Np2HgCl7 (space group Cmmm, No. 65) | r²SCAN+rVV10 | V/N: 31.3 Å^3/atom
Na5GaPb2 (space group P21/m) | DFT-r2SCAN | V/N: 31.1 Å^3/atom
K2Pr2IrO7 (space group R-3c) | DFT-r2SCAN | V/N: 15.0 Å^3/atom
IrFe2W (space group I-4m2, No. 119) | DFT-r2SCAN | V/N: 13.3 Å^3/atom
Mn2O(PO4) (space group P-1) | r²SCAN+U | V/N: 11.8 Å^3/atom
InMnLi2S4 (space group P2/m, No. 10) | DFT-r2SCAN | V/N: 17.6 Å^3/atom
Co4MoTi5 (space group P4/mmm, No. 123) | DFT-r2SCAN | V/N: 13.8 Å^3/atom
Zr4Ru3Zn (space group Pmmm) | DFT-r2SCAN | V/N: 17.6 Å^3/atom
IrMg3Si3 (space group C2/m, No. 12) | DFT-r2SCAN | V/N: 17.3 Å^3/atom
HfCoCuS4 (space group Imma, No. 74) | DFT-r2SCAN | V/N: 17.7 Å^3/atom
Al4PtCa (space group Cmcm, No. 63) | DFT-r2SCAN | V/N: 18.7 Å^3/atom
Al3Cu2PdZr3 (space group P-62m, No. 189) | DFT-r2SCAN | V/N: 16.9 Å^3/atom
BaCu2SnSeS3 (space group P1) | r²SCAN+rVV10 | V/N: 24.2 Å^3/atom
C15H14N2O2S (space group P-1) | r²SCAN+rVV10 | V/N: 9.8 Å^3/atom
InHgSeI (space group P3m1, No. 156) | r²SCAN+rVV10 | V/N: 32.6 Å^3/atom
PdCo2Nb2Ti5 (space group P4/mbm, No. 127) | DFT-r2SCAN | V/N: 15.8 Å^3/atom
KCuPuCl6 (space group P-1) | r²SCAN+U+rVV10 | V/N: 28.3 Å^3/atom
V2Pd9Ag (space group P4/mmm) | DFT-r2SCAN | V/N: 14.8 Å^3/atom
SrPdP2O8 (space group P-3, No. 147) | DFT-r2SCAN | V/N: 12.1 Å^3/atom
Mg5Al(OH)13·4H2O (space group P1) | r²SCAN+rVV10 | V/N: 8.3 Å^3/atom
Au3La2Si (space group Pmm2, No. 25) | DFT-r2SCAN | V/N: 23.9 Å^3/atom
Cs2IrF6 (cesium hexafluoroiridate(IV)) (space group P-3m1, No. 164) | DFT-r2SCAN | V/N: 18.7 Å^3/atom; vs experimental value: volume 18.78 Å³/atom (296 K, diffraction)
CdTlTeCl (space group P3m1, No. 156) | r²SCAN+rVV10 | V/N: 34.1 Å^3/atom
Ga3Mg6La2 (space group P-62m, No. 189) | DFT-r2SCAN | V/N: 24.3 Å^3/atom
C14H10ClNO6 (space group P-1, No. 2) | r²SCAN+rVV10 | V/N: 9.9 Å^3/atom
Pd9Cr2Mg (space group P4/mmm, No. 123) | DFT-r2SCAN | V/N: 14.9 Å^3/atom
Fr2KLuI6 (space group Fm-3m) | r²SCAN+rVV10 | V/N: 48.0 Å^3/atom
AgIrMg2 (space group Fm-3m, No. 225) | DFT-r2SCAN | V/N: 16.0 Å^3/atom
BiPd4 (space group Imma, No. 74) | DFT-r2SCAN | V/N: 17.0 Å^3/atom
CaAl2Se4 (space group I422) | r²SCAN+rVV10 | V/N: 24.9 Å^3/atom
CuBaAs2O7 (space group P21/c, No. 14) | DFT-r2SCAN | V/N: 14.6 Å^3/atom
ZnMn6GeN2 (space group P4/mmm, No. 123) | DFT-r2SCAN | V/N: 12.6 Å^3/atom